With PBE, we obtain for HfZr2CN2 (I4mm) a computed band gap of 0.00 eV.
With RPBE, we obtain for GeSiCSn(11$\bar{2}$0) (No. 156) (film thickness 7.4 Å) a computed band gap of 0.32 eV.
Calculations on a thin (100)-oriented layer of HfO$_2$ (about 10 Å thick, with selenium in place of the outermost oxygen) with HSE06@PBE yield a computed band gap of 1.73 eV.
With revPBE, we obtain for RuPtGeSi(001) (No. 4) (film thickness 9.9 Å) a computed band gap of 0.00 eV.
With PBE+D3(BJ), we obtain for In2TeSe (Cm) a computed band gap of 0.24 eV.
Calculations on the (010) surface of PtNiGeSi (P21/m) (7.2 Å film) with PBE yield a computed band gap of 0.00 eV.
With SCAN, we obtain for a thin (100)-oriented layer of Ag$_3$Sn (about 7 Å thick, with gold in place of the outermost silver) a computed band gap of 0.00 eV.
Calculations on B1 KCl(110) (film thickness 20.3 Å) with PBE+D3(BJ)-ATM yield a computed band gap of 4.42 eV. When bulk KCl (rocksalt, Fm-3m) is measured, the band gap is 8.6 eV (80 K, direct, Γ15(3/2)-Γ1 interband threshold, optical absorption).
Calculations on ordered Al$_{0.75}$In$_{0.25}$N (No. 156) with PBE+D3(BJ) yield a computed band gap of 1.39 eV.
With optB88-vdW, we obtain for HfZrTi6Si8 (Cmmm) a computed band gap of 0.00 eV.
Calculations on a two-dimensional crystal of 1T-SnSe$_2$ (No. 164) (4L) with PBE+D3(BJ) yield a computed band gap of 0.55 eV. As measured, bulk SnSe2 (1T layered hexagonal (trigonal), P-3m1) has a band gap of 1.21 eV (77.6 K, scanning tunneling spectroscopy).
With r2SCAN, we obtain for MoP$_2$(010) (No. 36) (film thickness 5.6 Å) a computed band gap of 0.00 eV. Experimentally, bulk MoP2 (orthorhombic Cmc21) has a band gap of 0 eV (metallic, no gap).